Calculated properties

When Cs2NaYCl6 (Fm-3m) is measured, the formation enthalpy is -2400 kJ/mol (ideal cryolite (elpasolite), cubic, single crystal, 298 K, solution calorimetry with thermochemical cycle). elpasolite cesium sodium yttrium chloride was studied in PBE0, where its E_f equals -2.33 eV atom⁻¹.